First-principles data

* Sn2Pb3Si3 (space group No. 6), pressure: 1.5 GPa: PBE cell volume per atom 30.7 Å³/atom
* ordered Ga0.5Al1.5O3 (space group No. 8), +0.8% uniaxial strain parallel to [001]: PBEsol cell volume per atom 9.8 Å³/atom
* WMo2ReS8 (space group No. 156): PBE+D3(BJ) cell volume per atom 17.2 Å³/atom
* spinel-type Li2MoO4: PET-OMAD-S (machine-learned potential) cell volume per atom 10.6 Å³/atom [measured: Li2MoO4 (R-3): volume 13.49 Å³/atom (150 K, diffraction)]
* Si (space group No. 206): LDA cell volume per atom 17.8 Å³/atom [measured: volume 18.26 Å³/atom (diffraction)]
* FePdNi2 (space group No. 160): PBEsol cell volume per atom 11.9 Å³/atom
* LiAgGeS3 (space group No. 4): revPBE+D3(BJ) cell volume per atom 20.2 Å³/atom
* MoW2Se9 (space group No. 65): PET-OMAD-S (machine-learned potential) cell volume per atom 31.4 Å³/atom
* Li3VNi3O8 (space group No. 166): PET-OMat-S (machine-learned potential) cell volume per atom 9.6 Å³/atom
* LuFePt (space group No. 74): PET-OMat-S (machine-learned potential) cell volume per atom 16.8 Å³/atom
* BeMg3O4 (space group No. 156): PBEsol cell volume per atom 10.7 Å³/atom
* defect chalcopyrite HgGa2Se4, (001)-plane biaxial strain: +1%: r2SCAN cell volume per atom 26.4 Å³/atom
* NaPd3 (space group No. 139), (001)-plane biaxial strain: +2%: PBEsol cell volume per atom 15.5 Å³/atom
* Rb2FCl (space group Pma2), -0.5% uniaxial strain along [100]: PBE cell volume per atom 33.0 Å³/atom
* Ni3Cu (space group I4/mmm), +1.5% uniaxial strain along [110]: SevenNet-l3i5 (machine-learned potential) cell volume per atom 11.0 Å³/atom
* wurtzite CdSe (space group P63mc): PBEsol cell volume per atom 28.2 Å³/atom [measured: volume 28.05 Å³/atom (diffraction)]